Calculations on Se_Ti^{0} (3-fold site) in Ti5B2Se (space group I4/mcm) (32-atom cell, from the pure elements) with PET-OMat-S (machine-learned potential) yield a defect formation enthalpy ΔHf of 1.61 eV.

Calculations on BaCo2N2 (101) (space group I4/mcm) (5.0 Å film) with vdW-DF2 (remark: doubtful: it includes the strain energy of another functional's geometry) yield a γ_surf of 0.81 J/m2.

Calculations on TlFeBr4 (001) (space group Pnna) (10.1 Å film) with PBEsol (remark: not the ground state) yield a highest spin moment of any atom of 3.640 μ_B.

Calculations on a (110) film of MgScGa (about 9 Å thick, with Lu for the outermost Sc) with PBEsol yield an avg. NN distance rNN of 2.745 Å, an out-of-plane distance between the outermost atoms of 6.993 Å and a nearest-neighbour distance from a substitution site to the rest of the slab of 2.797 Å.

Calculations on Sc3ZnAl3Si2 (10-10) (space group P-62m) (17.4 Å film) with HSE06 yield a near-Fermi-level density of states (DOS, window half-width ≈ 0.2 eV) of 0.306 states/eV per atom.

With PBEsol, we obtain for GeSi2N4 (space group Pm) a mean atomic volume of 11.1 Å³/atom.

With r2SCAN+SOC, we obtain for Pt3Ag2 (10-11) (space group R-3m) (9.6 Å film) a workfunction of 4.97 eV.

Calculations on ZrTaW2C4 (space group P-1) with r2SCAN yield a mean atomic volume of 11.2 Å³/atom.

Calculations on CaLa2Zn (010) (space group Immm) (10.8 Å film) with HSE06 (remark: doubtful: it includes the strain energy of another functional's geometry) yield a γ_surf of 0.61 J/m2.

With vdW-DF-C09, we obtain for MoOI2Cl2 (space group P1) (remark: doubtful: the cell and its end members may not have kept one structure) a ΔH_mix relative to MoOCl4 (I4) and MoOI4 (I4) of 1.810 meV per atom.

Calculations on ScHfN2 (11-20) (space group R-3m) (7.9 Å film) with r2SCAN+SOC yield a near-Fermi-level density of states (DOS, window half-width ≈ 0.2 eV) of 0.441 states/eV per atom.

Calculations on the (11-20) surface of Cs2SnHgBr6 (space group R-3) (12.0 Å film) with HISS yield a VBM depth below vacuum of 6.29 eV.

With mBEEF, we obtain for Y2ZrAs3 (100) (space group I4/mmm) (8.0 Å film) a workfunction of 3.74 eV.

Calculations on V_Rb^{0} in CsRbTe (space group P4/nmm) (24-atom cell, from the pure elements) with SevenNet-0+D3(BJ) (machine-learned potential) yield a defect formation enthalpy ΔHf of 2.02 eV.

With rVV10, we obtain for Li_i^{0} in ordered Hf0.25Zr0.75S1.5Se0.5 (space group P1) (24-atom cell, from the pure elements) (remark: doubtful: it relaxed to a cell whose proportions differ from the given one's by over 8%) a defect formation enthalpy ΔHf of -1.77 eV.

Calculations on the (11-20) surface of SrZrPI (space group R3m) (4.0 Å film) with PBEsol yield a γ_surf of 0.75 J/m2.

Calculations on TiPt5 (space group Cmmm) with HSE06 (remark: doubtful: it includes the strain energy of another functional's geometry) yield a formation energy from the elements of -0.73 eV per atom.

With HSE06, we obtain for Br_Te (site 5 of 5) in Zn7Se2Te5 (space group Cm) (1 in 15) a theoretical max. energy gap near EF of 1.390 eV and a theoretical E_LUMO − E_HOMO of 0.000 eV.

With PBEsol, we obtain for Sn2MnTe4 (110) (space group C2/m) (11.7 Å film) an avg. NN distance rNN of 2.755 Å, a vertical distance between the film's topmost and bottommost nuclei of 10.77 Å and a shortest nearest-neighbor distance of 2.615 Å.

Calculations on V_O^{0} (next to 2 Ti) in Sr3Ti2AlO9 (space group P-3m1) (45-atom cell) with BEEF-vdW yield a near-Fermi-level density of states (DOS, window half-width ≈ 0.4 eV) of 0.285 states/eV per atom.

Calculations on V_Nb^{0} (8-fold site) in Nb7Ir6 (space group R-3m) (52-atom cell) with PBEsol yield a near-Fermi-level density of states (DOS, window half-width ≈ 0.4 eV) of 0.850 states/eV per atom.

Calculations on Sc2Mn2Ga2C (space group C2/m) with PBEsol yield a bulk modulus K of 138 GPa.

With BEEF-vdW, we obtain for V_Ta^{0} (site 2 of 3) in Ta3CrAl2C2 (space group P3m1) (32-atom cell) a near-Fermi-level density of states (DOS, window half-width ≈ 0.4 eV) of 0.476 states/eV per atom.

With PBEsol, we obtain for Se_Pb^{0} (site 3 of 4) in Pb4SnSe4Te (space group Cm) (30-atom cell, from the pure elements) (remark: doubtful) a defect formation enthalpy ΔHf of 2.35 eV.

With r2SCAN, we obtain for Sn_Ge^{0} (site 1 of 3) in ordered Sn0.5Ge0.5 (space group P-6m2) (36-atom cell, Ge-rich) a defect formation enthalpy ΔHf of -0.03 eV.

Measurements on La2ZnTiO6 (P21/c) find a band gap of 3.9 eV (powder, diffuse reflectance). Calculations on double perovskite La2ZnTiO6 with HSE12s yield a theoretical Eg (direct) of 5.128 eV.

With r2SCAN, we obtain for the (100) surface of YTiGe (space group I4/mmm) (6.0 Å film) a total magnetic moment per atom of 0.55 μ_B/atom.

Calculations on Hf2Ta2TeS3Se4 (space group Cm) with PET-MAD-S 1.6 (machine-learned potential) (remark: doubtful: it includes the strain energy of another functional's geometry) yield a ΔH_mix relative to HfTaS2Se2 (P2/m) and HfTaTe2Se2 (P2/m) of 2.042 meV per atom.

Calculations on La_W in hexagonal WC (1 in 18) with PBEsol yield a substitutional energy of 6.71 eV.

With PET-OMat-S (machine-learned potential), we obtain for Y4Ga2N (space group I4/mmm) a second-order elastic constant C44 of 15.45 GPa, a Poisson's ratio (Hill) of 0.325, a longitudinal sound speed in the polycrystalline material of 4.621 km s⁻¹, a speed of sound (shear waves, polycrystal) of 2.353 km s⁻¹ and a Debye characteristic temperature from elastic data of 274.4 K.

With SevenNet-l3i5 (machine-learned potential), we obtain for the (11-20) surface of CaRuO3 (space group R-3c) (11.0 Å film) a γ_surf of 0.97 J/m2.

Calculations on SrAl4O7 (space group C2/c) with LDA (remark: doubtful: it includes the strain energy of another functional's geometry) yield a formation energy from the elements of -3.42 eV per atom.